DFT results

PdNiF6 (R-3) was studied in mBEEF, where its computed band gap equals 1.7 eV.

SnSe (Cmc21) was studied in HSE, where its computed band gap equals 1.0 eV. As measured, SnSe (α, Pnma) has a band gap of 0.86 eV.

Co3Ni (Pm-3m) (P = 1.5 GPa) was studied in PBEsol+DMFT, where its computed band gap equals 0.0 eV.

Within r²SCAN, ordered Cs0.5Rb0.5Te (Pmc2_1) (under biaxial strain of +2% in the (001) plane, other dimensions fixed) is found to have a computed band gap of 1.3 eV.

Mo3S4SeTe (Cm) (P = 2 GPa) was studied in MGGAC, where its computed band gap equals 0.9 eV.

Within M11, ZrSiC2 (P6_3mc) (-1.5% (0001) biaxial strain) is found to have a computed band gap of 5.8 eV.

Within r²SCAN+D4, K4ZnSb2 (R-3m) (+1% biaxial strain in the (10-10) plane) is found to have a computed band gap of 1.3 eV.

Ba2RhTaO6 (Fm-3m) was studied in HSE, where its computed band gap equals 2.8 eV.

cubic Sr2Si (Fm-3m) was studied in DFT-LDA, where its computed band gap equals 0.2 eV.

hexagonal LiO (P63/mmc) (-1.5% uniaxial strain along [11-20]) was studied in WC, where its computed band gap equals 2.0 eV. In the lab, unstrained LiO (P63/mmc) shows an optical gap of 3.0 eV (powder, 295 K, UV/Vis diffuse reflectance).

Within PBE0, In2Ga3P4Sb (R3m) (-0.8% biaxial strain in the (0001) plane) is found to have a computed band gap of 1.0 eV.

Within HSE, ordered Ta0.5Nb0.5SiC2 (P3m1) (-1.5% (10-10) biaxial strain) is found to have a computed band gap of 0.0 eV.